DFT results

We ran HSE06+D3(BJ) on gray As in R3̄m (-3% strain applied along the [112̄0] axis) (remark: without LO-TO splitting) and found that its highest phonon wavenumber at q = 0 (without LO–TO splitting) is 269 1/cm. Experiment gives unstrained As (R-3m) a highest zone-centre phonon of 255.7 cm⁻¹ (single crystal, Raman scattering at room temperature).